Computed values

With r2SCAN meta-GGA, we obtain for Mg6MnO8 (Fm-3m) a compression modulus of 152 GPa.

Calculations on ordered ZnGe0.9375Si0.0625O3 (R3, #146) with r²SCANh yield a theoretical energy band gap of 4.3 eV.

Calculations on neutral V_Sr in SrPd4Bi12 (Im-3, #204) (Sr-rich) with r²SCAN+rVV10 yield a defect formation energy of 2.5 eV.

With r2SCAN meta-GGA, we obtain for Sc2Ir5SiB2 (P4/mbm, #127) a total magnetic moment per atom of 0.0 μB per atom.

Calculations on Ta7Nb8AuC16 (P-1) (no spin) with r2SCAN meta-GGA yield an average volume per atom of 11 Å3/atom.

With r²SCAN+rVV10, we obtain for Cs2CaH4 (I4/mmm) an average volume per atom of 23 Å3/atom.

Calculations on Y2AuS (010) (Cmcm, #63) (sites: 1) with RPA, on RPBE's structures yield a S adsorption energy (RPA) of -1.25 eV.

Calculations on VPd6Cd (P4/mmm, #123) with r2SCAN meta-GGA yield a maximum local moment m_max of 1.34 Bohr magnetons, a saturation magnetic polarisation Js of 0.00 T, a magnitude of the spin polarization at the Fermi level of 0.00 % and an energy change from FM to the most stable non-FM ordering of -54 meV per magnetic atom.

Calculations on Ba2CrNbO6 (P63/mmc) with r²SCAN, with PBEsol+U's ε∞ yield an ω_max(Γ) with LO–TO splitting of 799 cm-1.

Calculations on Pr2N (R-3m) with r²SCAN+rVV10 yield an E_f of -1.0 eV per atom.

Calculations on ScPdSi (Pnma) with r²SCAN+rVV10 yield an average volume per atom of 16 Å3/atom.

With r²SCAN+U, we obtain for the (10-14) surface of calcite-type VBO3 (R-3c) a ΔE_ads(H2O) at a metal/metalloid cation site of -1.27 eV, a ΔE_ads(NH3) at a metal/metalloid cation site of -1.45 eV and a ΔΔE_ads(H2O − NH3) at a metal/metalloid ion site of 0.18 eV.

Experimentally, Sc2Pt (Pnma) has a volume of 20.24 Å³/atom (diffraction). Calculations on Sc2Pt (Pnma, #62) with r2SCAN meta-GGA yield an average volume per atom of 20 Å3/atom.

Calculations on silver antimony selenide (R-3m, #166) with r2SCAN meta-GGA yield a compression modulus of 64 GPa.

Calculations on magnesium hexafluorogermanate (R-3, #148) with r2SCAN meta-GGA yield a calculated density of 3.68 g/cc, an energy relative to competing phases of -120 meV atom⁻¹ and a cohesive energy (E_coh) of 4.50 eV per atom.

Experimentally, La2NiO4 (P42/ncm) has an ordered moment of 1.7 μB (for Ni, roughly). With r2SCAN meta-GGA, we obtain for La2NiO4 (I4/mmm, #139) a maximum local moment m_max of 1.50 Bohr magnetons, a saturation magnetic polarisation Js of 0.00 T and an energy change from FM to the most stable non-FM ordering of -208 meV per magnetic atom.

With r2SCAN meta-GGA, we obtain for Ti3GaN (130) (Cmcm, #63) a H2O adsorption energy ΔE_ads in the molecular state from r2SCAN of -0.94 eV.

With r2SCAN meta-GGA, we obtain for Mg2Cu3Zn (R-3m, #166) an average volume per atom of 14 Å3/atom.

Calculations on Na_Cd in ordered Hg0.2Cd0.8S (R3m, #160) with r²SCAN, against HSE06's band edges yield a donor level below the CBM of 1.24 eV, a deepest defect energy level (above the VBM or below the CBM, whichever is closer) of 0.27 eV and a dopant acceptor ionisation energy from the valence-band edge of 0.27 eV.

With HSE06 hybrid DFT, we obtain for langasite-type La3Ga5ZrO14 an E_f of -2.7 eV per atom.

Calculations on Be15NiO16 (P1, #1) with r2SCAN meta-GGA yield a theoretical energy band gap of 1.9 eV.

With r²SCAN+U with 0.5 eV on Fe, we obtain for Li2Fe(SO4)2 (011) (P21/c, #14) (on: cation, u: Fe 0.5) an O adsorption energy at a metal or metalloid cation site of 2.34 eV.

Calculations on CaAl2Se2S2 (Cccm, #66) with the study of doping limits (r²SCAN+rVV10, against HSE06's band edges) yield a depth of the n-type pinning level below the bottom of the conduction band of 1.29 eV and an E_pin(p-type) − E_VBM of 0.52 eV.

With r2SCAN meta-GGA, we obtain for Y5Fe2Te2 (Cmcm, #63) (without spin polarization) a calculated density of 5.56 g/cc, a cohesive energy (E_coh) of 4.32 eV per atom and a D(EF) of 0.589 per eV per atom.

With r2SCAN meta-GGA, we obtain for La2ThO4Te (P4/mmm, #123) an E_f of -3.6 eV per atom.

With r2SCAN meta-GGA, we obtain for Zn3InGaO6 (R3m, #160) an E_f of -1.8 eV per atom.

With r2SCAN meta-GGA, we obtain for strontium zinc oxide (P3121, #152) a calculated density of 5.06 g/cc, an energy relative to competing phases of 27 meV atom⁻¹ and a cohesive energy (E_coh) of 4.53 eV per atom.

With r²SCAN+rVV10, we obtain for Ce3SbAs2 (Immm) an average volume per atom of 30 Å3/atom.

Calculations on Ca2AuN (Cmcm, #63) with r2SCAN meta-GGA yield an E_f of -0.9 eV per atom.

Calculations on the (101) surface of Pt6GaGe (I-42m) with RPA, on RPBE's structures yield a RPA adsorption energy of CO of -1.63 eV.

With a fit to the RPA's screening (on r²SCAN's bands), we obtain for cubic aluminum antimonide a screening parameter μ of 1.12 Å⁻¹.

With r2SCAN meta-GGA, we obtain for V5B6 (Cmmm, #65) an area-weighted mean surface energy from the Wulff construction of 3.416 J/m2, a Wulff shape flatness of 1.03, an elongation of the crystal's equilibrium form of 1.08, a Wulff crystal sphericity of 0.92 and a 5 nm particle formation energy of -0.650 eV per atom.